{"compound": "CuCrVO5", "space_group": "C2/c", "method": "r2SCAN+U", "mean atomic volume [Å^3/atom]": 11}
{"compound": "Ni₆Nb₇", "space_group": "R3̄m", "method": "DFT-PBE", "calculated electronic band gap [eV]": 0.0}
{"compound": "BrF", "space_group": "Cmc21", "method": "diffusion Monte Carlo on cohesion (with LDA's fixed nodes)", "DMC cohesive energy [eV per atom]": 1.49}
{"compound": "AgLuPbF₆", "space_group": "P6̄", "method": "HSE06 with spin-orbit coupling", "calculated electronic band gap [eV]": 5.3}
{"compound": "cubic double perovskite BiNaCs₂I₆", "method": "hybrid DFT (HSE06)", "calculated electronic band gap [eV]": 3.0}
{"compound": "FrFeF3", "space_group": "C2/m", "method": "r2SCAN+U", "ρ_calc [g/cm³]": 6.25, "formation energy ΔE_cp relative to the most competing phases [meV atom⁻¹]": -3}
{"compound": "ZnEuSi", "space_group": "P6₃/mmc", "method": "DFT (r2SCAN)", "rigidity modulus [GPa]": 48.3, "E [GPa]": 114}
{"compound": "Al₁₅Cr₃Ta₂", "space_group": "Fmmm", "method": "DFT-PBE", "calculated electronic band gap [eV]": 0.0}
{"compound": "CoF₃", "space_group": "C222₁", "method": "a study of an altermagnet's splitting in HSE06 (with r2SCAN+U's k-mesh correction)", "mean altermagnetic spin-splitting energy calculated with the HSE06 hybrid functional [eV]": 0.054}
{"compound": "ZrTiTe4", "space_group": "P2/m", "method": "DFT (r2SCAN)", "mean atomic volume [Å^3/atom]": 31}
{"compound": "Ru2FeSi", "space_group": "Fm-3m", "experimental value": "ordered moment = 3.7 μB (Heusler, L21/B2, for Fe, 4.2 K)", "method": "DFT-PBE", "maximum atomic magnetic moment μ_max [μB]": 2.96, "saturation magnetic polarisation J_s [T]": 0.88, "magnitude of the spin polarization at the Fermi level [%]": 70, "energetic preference for ferromagnetism over the lowest-lying alternative ordering [meV per magnetic atom]": 51}
{"compound": "1T-SnSe₂", "experimental value": "band gap = 1.2 eV (300 K, optical absorption)", "method": "hybrid DFT (HSE06)", "calculated electronic band gap [eV]": 1.3}
{"compound": "FeLaCsI₇", "space_group": "R3m", "method": "DFT-PBE", "formation energy [eV per atom]": -1.0}
{"compound": "Li2Hg3ZnO4", "space_group": "Pmm2", "method": "DFT (r2SCAN)", "ρ_calc [g/cm³]": 7.44, "formation energy ΔE_cp relative to the most competing phases [meV atom⁻¹]": 76, "cohesive energy [eV per atom]": 2.81}
{"compound": "InLaBa₂Se₅", "space_group": "Cmc2₁", "system": "gap: HSE06, wavelength: 589, thickness: 500", "method": "r2SCAN+rVV10", "calculated Kane energy at the minimum direct band gap [eV]": 1.00}
{"compound": "VCl₂", "space_group": "Pnn2", "system": "transition: Néel", "experimental value": "VCl2 (P-3m1): Néel temperature = 36 K", "method": "r2SCAN+U+rVV10 fit to orders, Monte Carlo", "T_N (fit to magnetic configurations) [K]": 185}
{"compound": "LiBe3O3F", "space_group": "R-3m", "method": "hybrid DFT (HSE06)", "calculated electronic band gap [eV]": 9.6}
{"compound": "CrCs₅S₄", "space_group": "P4₂/nmc", "method": "DFT-PBE", "formation energy [eV per atom]": -0.9}
{"compound": "InPd₅Er₂", "space_group": "P4/mmm", "method": "DFT (r2SCAN)", "formation energy [eV per atom]": -0.8}
{"compound": "CoLiF₆", "space_group": "R3̄", "method": "r2SCAN+U", "formation energy [eV per atom]": -1.9}
{"compound": "PtOsLuGd", "space_group": "F4̄3m", "method": "DFT (r2SCAN)", "bulk modulus [GPa]": 136}
{"compound": "Tl2Ag2TeS", "space_group": "Pmn21", "method": "r2SCAN+rVV10", "rigidity modulus [GPa]": 12, "E [GPa]": 34}
{"compound": "PdLi₂O₃", "space_group": "C2/m", "experimental value": "band gap = 2.29 eV (UV-vis diffuse reflectance)", "method": "hybrid DFT (HSE06)", "calculated minimum direct energy gap [eV]": 3.40}
{"compound": "Tl5Cd2F13", "space_group": "I4/mmm", "method": "DFT (r2SCAN)", "net magnetic moment μ [Bohr magnetons per atom]": 0.0}